Formula, Symmetry, Case, Functional, Remark, Result, lab value
rock-salt NbC, Fm-3m, -0.8% biaxial strain in the (001) plane, MEAM (force field), -, E(ε) − E(0) 2.849 meV atom⁻¹; average in-plane stress (σ_xx + σ_yy)/2 (tensile > 0) -4.894 GPa, -
CaF2-type cobalt disilicide, -, uniaxial strain ε = -3% along [001], DFT-PBEsol, -, basal-plane ρ_e-ph at 300 K 8.922 μΩ-cm; c-axis resistivity due to electron-phonon scattering at 300 K 9.709 μΩ-cm; λ_ep 0.383; average distance an electron travels between collisions at 300 K 10.71 nm, "unstrained CoSi2 (fluorite, Fm-3m): resistivity 15 μΩ cm (298 K, approximate)"
wurtzite zinc monoselenide, "P6₃mc, No. 186", at a pressure of 0.5 GPa, PET-OMat-S (machine-learned potential), -, mean atomic volume 23 Å3/atom, ZnSe (P63mc) at ambient pressure: volume 22.39 Å³/atom (diffraction)
intermetallic RuIr, "P4/mmm, No. 123", -, DFT-PBEsol, -, ρ_calc 17.78 g cm⁻³; ⟨d_NN⟩ 2.682 Å; a-axis length 2.682 Å; c 3.807 Å; mean distance between the ruthenium site and the 12 closest atoms 2.685 Å, -
GaBNAs, "P6̄m2, No. 187", (0001)-plane biaxial strain: +1%, DFT (LDA), -, E(ε) − E(0) 5.120 meV atom⁻¹; average in-plane stress (σ_xx + σ_yy)/2 (tensile > 0) 5.312 GPa, -
AgRh, P4/mmm, -, DFT-PBE, doubtful: it includes the strain energy of another functional's geometry, alloy formation energy referenced to the Fm3̄m phases of rhodium and silver 340.2 meV atom⁻¹, -
intermetallic SrPb, "Cmcm, No. 63", -, DFT-PBEsol, doubtful, Fermi velocity averaged over the Fermi surface 4.387 10⁵ m/s, -
α-ThSi2-type LaSi2, I41/amd, -, DFT-PBEsol, doubtful; without LO-TO splitting, highest-frequency Γ mode without LO–TO splitting 413 1/cm, -